Hg6(PF6)Te4F3 (R3) / r2SCAN / density: 5.38 g/cm³ / energy above the convex hull of competing phases: 4 meV per atom / E_coh: 2.64 eV atom⁻¹
Mg2Hg (Pnma) / r2SCAN / width of the photon-energy interval showing hyperbolic behaviour: 0.00 eV / C*: 2 / lightness index L*: 91 / a*: 1 / yellowness (b*): -2 / smallest principal plasma frequency ħω_p: 6.24 eV
full-Heusler Pd₂LiSi / anisotropic Eliashberg theory in PBEsol / superconducting transition temperature from anisotropic Eliashberg theory: 1.1 K
InLaBa₂N (Cmcm, orthorhombic) / r2SCAN / transport spin polarisation Pt (negative for minority spin): 0.0 % / smallest principal plasma frequency: 2.14 eV / largest plasma energy ħω_p along any direction: 2.80 eV / bulk resistivity times mean free path, ρ0λ: 24.6 10⁻¹⁶ Ω m² / resistivity times electron mean free path along the axis where the product is smallest: 20.3 10⁻¹⁶ Ω m² / resistivity times electron mean free path along the axis where the product is largest: 30.6 10⁻¹⁶ Ω m²
TiZrO₄ (P2/c, monoclinic) / HSE06 / computed smallest direct band-gap energy Eg,dir: 5.08 eV [experimental value: TiZrO4 (alloy, Pbcn): band gap = 3.65 eV (diffuse reflectance at room temperature)]
KTlPb (P4/nmm) / a learned potential, Reuss's bound at 300 K, on a structure that the potential relaxed and DFT didn't / KR (300 K, MLIP): 18 GPa
BaZrN2 (R-3m) / r2SCAN / formation enthalpy: -1.34 eV atom⁻¹
Cs2SnICl3 (Cm) / r2SCAN / r2SCAN high-frequency relative permittivity: 3.60
ZnBe2F6 (C2) / r2SCAN / V/N: 12.3 Å³ per atom
Zn2GeSiAs4 (C2) / r2SCAN+rVV10 / formation enthalpy: -0.24 eV atom⁻¹
As2O5 (P212121), gap: G0W0, wavelength: 230, thickness: 500 / r2SCAN with independent particles and G0W0's gap, where absorption reaches 1 per μm (remark: 0.86 eV above the gap) / absorption onset (α = 1 μm⁻¹): 5.55 eV
YSr₂SbO₆ (Fm-3m, cubic) / r2SCAN, of the electrons alone, at long wavelengths / real part of the refractive index: 1.920 / birefringence Δn: 0.000